Formula; Space group; Case; Functional; Remark; Result; measured
ZnGeO3; Amm2; +1% uniaxial strain along [010]; HSE06; -; calculated smallest direct gap 3.302 eV; -
DySc4; I4/mmm; -; HSE06; -; net moment 1.9 μB per atom; -
RbScO2; P6_3/mmc, #194; -; GW (G0W0@r2SCAN); -; calculated band gap 5.6 eV; -
BaAu2SiTe3Se; P1, #1; uniaxially strained by -1.6% along [100]; PBEsol; -; calculated band gap 0.2 eV; -
Co4PtAl5; P4/mmm, #123; -; HSE06; without LO-TO splitting; top optical phonon 443 cm⁻¹; -
TiZrNi; I4mm; -; SevenNet-0 (machine-learned potential); -; energy of formation -0.2 eV per atom; -
L12 TiPt3; Pm-3m, #221; uniaxially strained by -2% along [111]; PET-OMat-S (machine-learned potential); -; lowest optical phonon at the zone centre (negative if imaginary) 98.53 cm⁻¹; -
kesterite-type CZTS; -; +1.2% (001) biaxial strain; PBEsol; -; volume 20 Å³ per atom; unstrained Cu2ZnSnS4 (I-4): volume 20.02 Å³/atom (293 K, diffraction)
LaPdGaAl; R3m; -; PBEsol; -; resistivity at 300 K 32 μΩ cm; -
MgPtPdSn; F-43m; -; HSE06; -; energy of formation -0.8 eV per atom; -
V2Mn3Al; Cmmm, #65; uniaxially strained by +0.8% along [100]; r2SCAN+rVV10; doubtful; "density of states within about 0.2 eV of the Fermi level 0.337 states/eV per atom; spin polarisation near the Fermi level 53.82 %; largest spin moment on one atom 3.158 μB"; -
MgCd2Zn5O8; P3m1; -; r2SCAN; -; hole mass (harmonic mean over directions) 0.765 m_e; -
ordered Mg0.8Zn0.2S0.2Se0.2Te0.6; Cm, #8; -; TM; doubtful: it includes the strain energy of another functional's geometry; energy of formation -0.9 eV per atom; -
rubidium hydrosulfide; Cmcm, #63; at 4.5 gigapascals; PBEsol; -; static permittivity 8; -
B7P2Bi3Sb2; R3m; -; HSE06; -; "calculated smallest direct gap 0.738 eV; hole mass (harmonic mean over directions) 0.212 m_e"; -
delta-AuSn; P63/mmc; +2.4% biaxial strain in the (0001) plane; PET-OMat-S (machine-learned potential); without LO-TO splitting; top optical phonon 166 cm⁻¹; -